DFT results

| crystal | symmetry | case | functional | remark | volume [Å³/atom] | measured |
|---|---|---|---|---|---|---|
| rhombohedral C₇Mo₃Si₄ | R3m, No. 160 | - | SevenNet-l3i5 (machine-learned potential) | - | 11.5 | - |
| Co3Pd | P-6m2 | no spin | MS0 | - | 11.2 | - |
| NbVS4 | C2/m | - | rVV10 | - | 18.9 | - |
| orthorhombic CO₂ | Pbcn, No. 60 | - | rev-vdW-DF2 | - | 14.5 | CO2 (Pa-3): volume = 14.82 Å³/atom (150 K, diffraction) |
| CoRu2Pd | P4/mmm | - | MACE-MPA-0 (machine-learned potential) | - | 13.5 | - |
| tetragonal Pd₂PtSc | P4/mmm, No. 123 | - | DFT (PBEsol) | - | 15.4 | - |
| Pt2Sn3 | P21/m | - | r2SCAN meta-GGA | - | 22.9 | Pt2Sn3 (P63/mmc): volume = 21.08 Å³/atom (diffraction) |
| tetragonal LuMgSn₂ | P4/nmm, No. 129 | - | WC | - | 23.7 | - |
| hexagonal AlAsC₂Mn₄ | P6̄m2, No. 187 | moments aligned ferromagnetically | GAM | doubtful: it relaxed to a cell whose proportions differ from the given one's by over 8% | 11.5 | - |
| IrCuO4 | Cmmm | - | r2SCAN+rVV10 | - | 10.1 | - |
| tetragonal AgLaO₄Ti | P4/nmm, No. 129 | pressurized to 6 GPa | HSE06 hybrid DFT | - | 12.8 | AgLaO4Ti (P4/nmm) at ambient pressure: volume = 13.31 Å³/atom (diffraction) |
| trigonal Al₂Co₃Cu | P3m1, No. 156 | pressurized to 4.5 GPa | r2SCAN meta-GGA | doubtful | 11.8 | - |
| orthorhombic ClCr₂ISe₂ | Pmm2, No. 25 | - | rev-vdW-DF2 | - | 24.1 | - |
| Ga2TeSe4 | I4/m | +2% uniaxial strain along [001] | CAM-B3LYP | - | 29.2 | - |
| MgSbAlTe4 | I-4 | - | PET-OMAD-S (machine-learned potential) | - | 32.9 | - |
| rhombohedral Co₂Fe₅Pt | R3m, No. 160 | +3% biaxial strain parallel to (0001) | HSE06 hybrid DFT | - | 13.3 | - |
| trigonal S₈Sn₃Ta | P3̄m1, No. 164 | - | r2SCAN+D3(BJ) | - | 22.0 | - |
| monoclinic C₂₆H₁₂F₂N₂O₄ | P2₁/c, No. 14 | pressurized to 0.5 GPa | HSE06+D3 | - | 9.9 | C26H12F2N2O4 (P21/c) at ambient pressure: volume = 10.64 Å³/atom (295 K, diffraction) |
| hexagonal MgPd₂Zr | P6₃/mmc, No. 194 | - | r2SCAN meta-GGA | - | 17.9 | - |
| orthorhombic Pb₄SSe₂Te | Imma, No. 74 | ordered Imma structure with 62% unlike-atom pairs | GFN1-xTB (tight binding) | - | 26.5 | - |
| trigonal In₂SeTe | P3m1, No. 156 | - | rev-vdW-DF2 | - | 32.9 | - |
| orthorhombic CaCoIn | Pnma, No. 62 | - | r2SCAN+rVV10 | doubtful: a missing or small moment may come from starting with too little spin, or none | 20.3 | - |
| tetragonal TeZn | I4/m, No. 87 | - | DFT (PBEsol) | - | 33.4 | TeZn (F-43m): volume = 28.22 Å³/atom (diffraction) |
| trigonal AgAuNiSn | P3m1, No. 156 | - | HSEsol | - | 17.0 | - |